Calculated properties

Within vdW-DF3-opt2, the (110) surface plane of Nb2SnTi (F-43m, no. 216) (9.3 Å thick) is found to have a work function of 4.48 eV.

Within r2SCAN, La3Rh2In3 (C2/m) is found to have a volume of 26.1 Å³ per atom.

Within HSE06, a neutral Ti vacancy (site 1 of 2) in HfZr2Ti3N6 (P2/m) (24-atom cell, from the pure elements) (remark: doubtful: it includes the strain energy of another functional's geometry) is found to have a defect formation energy of 2.05 eV.

CuHfPd (I4mm, no. 107) was studied in PBEsol, where its volume equals 15.6 Å³ per atom.

Within HSE06, S substituting for O (site 1 of 4) in CaGa4O7 (C2/c) (1 in 14) (remark: doubtful: it includes the strain energy of another functional's geometry) is found to have a substitution energy of 2.95 eV.

Within r2SCAN, γ′-AlPt3 is found to have a lattice constant a of 3.889 Å, a density of 17.28 g/cm³, a mean distance to the nearest neighbour of 2.750 Å and a shortest distance between two atoms of 2.750 Å. Measurements on it find a = 3.876 Å (Cu3Au type). Measurements on AlPt3 (phase not stated) find a density of 17.453 g/cm³ (X-ray).

Within PBEsol, Sc2Co3Ga (P63/mmc) (remark: doubtful: it relaxed to a cell whose proportions differ from the given one's by over 8%) is found to have a lowest optical phonon at the zone centre (negative if imaginary) of 94.40 cm⁻¹.

Ti substituting for Hf (Ti_Hf) in CuHfRhZn (F-43m, no. 216) (substituted fraction x = 1/8) was studied in PBEsol, where its density of states within about 0.4 eV of the Fermi level equals 0.639 states/eV per atom.

Within HSE06, Si substituting for Zn (Si_Zn) in kesterite Cu2GeS4Zn (I-4, no. 82) (substituted fraction x = 1/5) is found to have a computed widest gap near the Fermi level of 1.358 eV and a computed gap between filled and empty levels of 0.000 eV. Measurements on undoped Cu2GeS4Zn (I-4) find a band gap of 2.11 eV (10 K, optical transmission).

Within r2SCAN+rVV10, Te substituting for Se (Te_Se) in S4Se2Zr3 (P-3m1, no. 164) (substituted fraction x = 1/14) is found to have a substitution energy of 0.87 eV.

Within PET-OMAD-S (machine-learned potential), IrNb3Pt2 (P4/mmm, no. 123) is found to have a volume of 15.7 Å³ per atom.

Al5Mo (R-3c, no. 167) was studied in r2SCAN, where its lattice constant a equals 4.904 Å and its lattice constant c equals 26.20 Å. When Al5Mo (R-3c) is measured, a = 4.951, c = 26.23 Å (diffraction).

P substituting for S (site 2 of 3) in a sheet of Sn2S3Te (1 in 18) was studied in r2SCAN (remark: doubtful), where its work function equals 5.35 eV.

Within HSE06, As substituting for Se (As_Se) in Nb3SeTe7W (Cm, no. 8) (substituted fraction x = 1/4) (remark: doubtful: it includes the strain energy of another functional's geometry) is found to have a substitution energy of 0.96 eV.

The (110) surface of B19 WIr (Pmma) (10.5 Å film) was studied in r2SCAN+SOC, where its density of states within about 0.2 eV of the Fermi level equals 0.773 states/eV per atom.

Within r2SCAN, S substituting for O (site 2 of 8) in Ga3AlSiO8 (Cm) (1 in 16) is found to have a lattice constant a of 12.33 Å, a lattice constant b of 2.965 Å, a lattice constant c of 9.165 Å, a mean distance from the doped site to its 3 nearest neighbours of 2.199 Å and a change in volume per atom of 5.785 %.